We ran HSE06, corrected for spin-orbit coupling on IrSb3 (Im-3) and found that its calculated band gap is 0.75 eV.
We ran PBEsol on Eu3Fe5O12 (europium iron garnet) (Ia-3d) and found that its calculated band gap is 0.00 eV.
We ran r2SCAN+D4 on Zn2P2S6 (zinc phosphorus trisulfide) (C2/m) and found that its calculated band gap is 2.53 eV. In experiments on it, the optical gap is 3.4 eV.
When demicheleite-(I) (BiSI) (Pnma) (on the r2SCAN+rVV10 structure) is calculated with LAK, the calculated band gap is 2.32 eV. As measured, it has a band gap of 1.51 eV (powder, diffuse reflectance).
We ran AM05 on chalcopyrite copper gallium disulfide (I-42d) and found that its calculated band gap is 0.87 eV. Experimentally, it has a band gap of 2.4 eV.
When Ba3Zr2S7 (P42/mnm) (on the r2SCAN+rVV10 structure) is calculated with B3LYP, the calculated band gap is 2.03 eV. In experiments on Ba3Zr2S7 (P42/mnm), the band gap is 1.28 eV (single crystal, 295 K, photoluminescence peak).
When Ag2GeS3 (Cmc21) (r2SCAN-optimized structure) is calculated with HLE17, the calculated band gap is 1.15 eV. When it is measured, the optical gap is 2.04 eV (extrapolated as for an indirect gap, at an unstated temperature, by diffuse reflectance, on a polycrystalline sample).
We ran r²SCAN on GaMo4S8 (F-43m) and found that its calculated band gap is 0.21 eV.
We ran HSEsol on Cr23C6 (Fm-3m) and found that its calculated band gap is 0.00 eV. Experiment gives it a band gap of 0 eV (metallic, no gap).
We ran HSE06+D3 on Li2ZnGe (F-43m) and found that its calculated band gap is 0.44 eV.
We ran QSGW with the vertex on olivine-type cadmium orthogermanate (r2SCAN-optimized structure) and found that its calculated band gap is 4.44 eV. Experimentally, it has an optical gap of 3.15 eV (taken as an indirect transition, at an unstated temperature, from photoelectrolysis spectra).
We ran GLLB-SC on alpha-manganese monosulfide (r2SCAN-optimized structure) and found that its calculated band gap is 3.83 eV.
When delta-aluminum oxide hydroxide (Pmn21) is calculated with r2SCAN0, the calculated band gap is 9.41 eV.
We ran r2SCAN-L on Cu2ZnGeSe4 (CZGSe) (I-4) and found that its calculated band gap is 0.10 eV. Experimentally, it has a band gap of 1.38 eV (powder, diffuse reflectance).
When Na3WO4Cl (P4/nmm) (on the r2SCAN structure) is calculated with HSE06, the calculated band gap is 6.27 eV.
We ran r2SCANh on Tl2SnS3 (C2/m) and found that its calculated band gap is 1.73 eV. Experiment gives it a band gap of 1.44 eV (monoclinic).
We ran r2SCAN+U on PbFeO(BO3) (Pnma) and found that its calculated band gap is 2.63 eV.
We ran PBE0 on rhombohedral zinc germanate (r2SCAN-optimized structure) and found that its calculated band gap is 4.79 eV. In experiments on it, the band gap is 4.68 eV.
When chalcopyrite zinc tin arsenide (I-42d) is calculated with HSE06+D3, the calculated band gap is 0.91 eV. Measurements on it find a band gap of 0.73 eV (chalcopyrite, at Γ).
When NaYTe4O10 (P42/nbc) (on the r2SCAN structure) is calculated with mTASK, the calculated band gap is 4.66 eV.
We ran HSE06 on alpha-zinc phosphide (P42/nmc) (r2SCAN-optimized structure) and found that its calculated band gap is 1.20 eV. As measured, Zn3P2 (P42/nmc) has a band gap of 1.5 eV (tetragonal, direct).
We ran r2SCANh on Gd3Ga5O12 (Ia-3d) (on the r2SCAN structure) and found that its calculated band gap is 4.95 eV. In experiments on it, the band gap is 5.7 eV (garnet, 298 K).
When cubanite (CuFe2S3) (Pnma) is calculated with vdW-DF-cx, the calculated band gap is 0.12 eV.
When NaVSi2O6 (C2/c) is calculated with r2SCAN+rVV10, the calculated band gap is 1.07 eV.